Calculated properties

Hg2Cd3S3Te2 (I-4m2), -1.2% uniaxial strain along [001]
functional: SevenNet-0 (machine-learned potential)
strain energy Es: 0.293 meV atom⁻¹
uniaxial tensile stress (negative in compression): -0.253 GPa

Hg2PbSe2Te (Immm)
functional: PET-OMAD-S (machine-learned potential)
lowest zone-center optical phonon frequency (negative if imaginary): -54.70 cm-1

CdSnO2 (Pmm2), at 8 GPa
functional: HISS
calculated E_gap: 1.01 eV

SnGe3P4 (C2/m)
functional: rev-vdW-DF2
ΔHf: 0.05 eV atom⁻¹

VRu2O6 (P-42_1m)
functional: DFT (PBEsol)
electronic density of states near the Fermi level (within about 0.4 eV): 0.500 states/eV per atom
Hill-averaged shear modulus GH: 104.6 GPa
Hill-averaged Young's modulus: 278.9 GPa
νH: 0.333

AgNCO (R3m), on the lattice of NaNCO
functional: hybrid DFT (HSE06)
calculated direct band gap: 3.369 eV
hole effective mass mh* harmonically averaged over directions: 1.100 m0

Co2Ta (I4/mmm)
functional: DFT (r2SCAN)
ρ: 12.45 g/cm^3
⟨dNN⟩: 2.558 Å
lattice parameter along the a axis: 3.056 Å
c-axis length: 8.534 Å
mean distance between the cobalt site and the 12 closest atoms: 2.703 Å
measured: Co2Ta (α, MgZn2 type, P63/mmc): density = 12.73 g/cm³ (X-ray density, X-ray diffraction)

Al2Sc2Y3N7 (I4/mmm)
functional: PET-OMat-S+D3(BJ) (machine-learned potential)
lowest zone-center optical phonon frequency (negative if imaginary): -262.0 cm-1

Ni4Y3Ge4 (Immm)
functional: DFT (PBEsol)
electronic density of states near the Fermi level (within about 0.4 eV): 0.604 states/eV per atom
Hill-averaged shear modulus GH: 78.10 GPa
Hill-averaged Young's modulus: 194.3 GPa
νH: 0.244
aggregate compressional wave velocity VP: 5.602 km s⁻¹
transverse acoustic velocity vT in polycrystalline form: 3.259 km s⁻¹

Ni3Zn (I4/mmm)
functional: PBEsol+DMFT
largest persistent d-electron local moment in the paramagnet: 0.239 μ_B
largest equal-time local magnetic moment of any d shell: 0.994 μ_B
quasiparticle mass enhancement: 1.918

Re3Ta5 (P4/mmm)
functional: DFT (r2SCAN)
volume: 16.6 Å³/atom

RhNaS2 (R3m)
functional: r2SCAN+rVV10
remark: doubtful: it includes the strain energy of another functional's geometry
ΔHf: -0.97 eV atom⁻¹

Ni4Ru2WNbSi10 (C2)
functional: AM05
electronic density of states near the Fermi level (within about 0.4 eV): 0.295 states/eV per atom

Al3Ni2CoZr2Hf (Amm2), +2% biaxial strain in the (001) plane
functional: hybrid DFT (HSE06)
electronic density of states near the Fermi level (within about 0.2 eV): 0.467 states/eV per atom
strain energy Es: 7.858 meV atom⁻¹
mean in-plane stress (negative in compression): 4.071 GPa

C22H16N2 (P21/c)
functional: DD-r2SCANH
calculated direct band gap: 4.022 eV

BiSr2I (R-3m)
functional: DFT (PBEsol)
hole effective mass mh* harmonically averaged over directions: 0.333 m0
Hill-averaged shear modulus GH: 13.38 GPa
Hill-averaged Young's modulus: 33.59 GPa
elastic stiffness c11: 44.90 GPa
elastic stiffness c12: 15.02 GPa

AuCu3-type Pd3La
functional: hybrid DFT (HSE06)
ΔHf: -1.01 eV atom⁻¹

AlFeRuCr (F-43m)
functional: LAK
ΔHf: -0.01 eV atom⁻¹

AlZnCo2Ru2Ti2 (P-4m2)
functional: WC
electronic density of states near the Fermi level (within about 0.2 eV): 0.753 states/eV per atom

Ga6As3Sb2Bi (C2/m)
functional: DFT (PBEsol)
ΔHf: -0.01 eV atom⁻¹

C9H8ClNO3 (P-1), at 1.5 GPa
functional: HSE06+D3
calculated direct band gap: 4.291 eV

GeSi8C (R3m), on the lattice of SnSi8C
functional: DFT (r2SCAN)
elastic stiffness c33: 202.9 GPa
elastic stiffness c44: 60.67 GPa
νH: 0.194
aggregate compressional wave velocity VP: 7.831 km s⁻¹
transverse acoustic velocity vT in polycrystalline form: 4.825 km s⁻¹
Debye temperature (elastic): 589.6 K

δ3-molybdenum mononitride
functional: PBEsol+DMFT
largest persistent d-electron local moment in the paramagnet: 0.096 μ_B
largest equal-time local magnetic moment of any d shell: 1.652 μ_B
quasiparticle mass enhancement: 1.116

Co2GaGe (Fm-3m)
functional: DFT (PBEsol)
electronic density of states near the Fermi level (within about 0.2 eV): 0.416 states/eV per atom
Fermi-surface average of vF: 4.548 10⁵ m/s
electron spin polarization in an energy window around EF: 26.34 %
Hill-averaged shear modulus GH: 59.51 GPa
Hill-averaged Young's modulus: 161.7 GPa
elastic stiffness c11: 269.9 GPa

Zn2GeVP4 (I-4)
functional: SevenNet-0 (machine-learned potential)
volume: 20.5 Å³/atom

In2Ti6N (P-3m1)
functional: PET-OMat-S (machine-learned potential)
lowest zone-center optical phonon frequency (negative if imaginary): 98.75 cm-1

SnHgF6 (R-3), on the lattice of HgVF6
functional: GW (G0W0@HSE06)
calculated E_gap: 6.37 eV

Ba2In6Cd (P-3m1)
functional: DFT (PBEsol)
compression modulus: 40 GPa

In2STe2 (R-3m)
functional: GAM
remark: doubtful: it includes the strain energy of another functional's geometry
ΔHf: -0.06 eV atom⁻¹

Pt2ZrVS8 (P3m1), at 1.5 GPa
functional: DFT (LDA)
electronic density of states near the Fermi level (within about 0.4 eV): 0.315 states/eV per atom
electron spin polarization in an energy window around EF: 54.58 %
maximum site-projected spin moment: 1.253 μ_B

Pb3P2Se6 (P-3), +2% uniaxial strain along [1-100]
functional: hybrid DFT (HSE06)
c-axis length: 6.734 Å
ρ: 6.031 g/cm^3
⟨dNN⟩: 2.487 Å
shortest P nearest-neighbour distance: 2.262 Å
longest P–neighbour distance in the first coordination sphere: 2.269 Å
average strain perpendicular to the loading direction: -0.790 %

anti-ReO3 copper nitride
functional: DFT (r2SCAN)
volume: 13.6 Å³/atom
measured: volume = 13.87 Å³/atom (diffraction)